First-principles data

formula & space group & case & theory & remark & result & experiment \\
\hline
CuAuSrSi2 & I-4m2, no. 119 & - & WC & doubtful: it includes the strain energy of another functional's geometry & energy of formation -0.50 eV per atom & - \\
Zr2Ta3Ge4 & P21/c & Sc substituting for Ta (14-fold site), 1 in 12 & HSE12s & - & density of states within about 0.4 eV of the Fermi level 0.251 states/eV per atom & - \\
BaH5O3Cl & P4/nmm, no. 129 & Sr-on-Ba substitution (SrBa), sublattice concentration 1/4 & HSE06+D3(BJ) & doubtful: it includes the strain energy of another functional's geometry & substitution energy 0.29 eV & - \\
Ti5Si4 & P41212, no. 92 & Sb-on-Si substitution (SbSi) (site 2 of 2), sublattice concentration 1/16 & GGA-PBEsol & - & density of states within about 0.4 eV of the Fermi level 0.605 states/eV per atom & - \\
LiAlSi & F-43m & neutral Si-on-Al antisite, 48-atom cell & r²SCAN & - & mean outward shift of the defect site's first shell of neighbours -0.075 Å; largest shift of a host atom 0.075 Å & - \\
Co3Fe2 & - & (0001) film, ~8 Å slab cut parallel to {111} of the cubic parent structure, with Mn occupying the outermost Co sites & DFT-LDA & - & net moment 2.35 μB per atom & - \\
WMo3C4 & Pmn21 & neutral C vacancy (next to 4 Mo and 2 W), 32-atom cell, from the pure elements & r2SCAN+SOC & doubtful: it includes the strain energy of another functional's geometry & defect formation energy 2.59 eV & - \\
Ag3BaSb2 & P-1, no. 2 & neutral Sb vacancy (VSb) (5-fold site), 24-atom host supercell, chemical potentials taken from the elemental phases & HSE & doubtful: it includes the strain energy of another functional's geometry & defect formation energy 1.21 eV & - \\
W3NbS8 & R-3m, no. 166 & - & r2SCAN+D3(BJ) & doubtful: the cell and its end members may not have kept one structure & energy of mixing from NbS2 and WS2 in the R-3m structure -8.131 meV/atom & - \\
Zn3CdMgTe5 (010) & Cm, no. 8 & t_film = 4.4 Å & r²SCAN & - & ionization potential 5.72 eV & - \\
Ti2In5 & P4/mbm & Nb substituting for In (site 2 of 2), 10% Nb & GGA-PBEsol & - & density of states within about 0.4 eV of the Fermi level 0.755 states/eV per atom & - \\
shcherbinaite (V2O5) & - & Te-on-vanadium substitution (Te_V), sublattice concentration 1/8 & HISS & doubtful & calculated widest gap near the Fermi level 2.830 eV & undoped V2O5 (orthorhombic alpha-V2O5, Pmmn): optical gap = 2.47 eV (powder, UV-Vis absorption) \\
Pb3Mg2S4Se & R-3m, no. 166 & - & PET-MAD-S 1.6 (machine-learned potential) & without LO-TO splitting & top optical phonon 329 cm⁻¹ & - \\
Ge6SSeTe4 & Pm, no. 6 & - & GGA-PBEsol & - & calculated gap between filled and empty levels 0.141 eV & - \\
Co2MnFe6 & R-3, no. 148 & - & GGA-PBEsol & - & energy of formation 0.03 eV per atom & - \\
CuAlNi6 & C2/m, no. 12 & - & GGA-PBEsol & doubtful: it relaxed to a cell whose proportions differ from the given one's by over 8% & volume 10.8 Å³ per atom & - \\
PdMnTe2 & R3m, no. 160 & sheet, 3 monolayers & r2SCAN+rVV10 & doubtful & work function 5.02 eV & - \\
Zn4PdY & F-43m, no. 216 & Zr-on-Y substitution (ZrY), sublattice concentration 1/4 & HSE & - & density of states within about 0.4 eV of the Fermi level 0.408 states/eV per atom & - \\
Au5Co (101) & P4/mmm, no. 123 & t_film = 11.1 Å & EAM (force field) & - & surface energy 1.23 J/m² & - \\
Pd2Sc2Ge & C2/c, no. 15 & - & HSE & - & density of states within about 0.2 eV of the Fermi level 0.328 states/eV per atom & - \\
IrRhIn2 & P4/mmm & Ag substituting for Rh, 1 in 8 & HISS & - & density of states within about 0.4 eV of the Fermi level 0.304 states/eV per atom & - \\
Al3Ga3Sb2PAs3 & Cm, no. 8 & - & GGA-PBEsol & - & volume 24.2 Å³ per atom & - \\
Bi2Ca4O & I4/mmm, no. 139 & neutral Ca vacancy (VCa) (14-fold site), 35-atom host supercell, chemical potentials taken from the elemental phases & PET-OMat-S (machine-learned potential) & - & defect formation energy 2.62 eV & - \\
In5P2AsSb2 & F222, no. 22 & Fe-on-In substitution (FeIn) (next to 4 Sb), sublattice concentration 1/15 & r2SCAN+rVV10 & doubtful: the moment doesn't fit the electron count, so bands are partly filled on this k-mesh & net spin moment of the cell 3.667 μB; largest spin moment on one atom 3.205 μB & - \\